{"formula": "Rh16W7O42(SO6)", "sg": "Fmmm", "xc": "r2SCAN", "formation enthalpy [eV atom⁻¹]": -1.43}
{"formula": "Zn2AlO2N", "sg": "Cmc21", "xc": "a hybrid's calculation of manganese's light (HSE06 ΔSCF on r2SCAN+U's structure, scaled to measurement)", "Mn²⁺ emission energy [eV]": 2.207}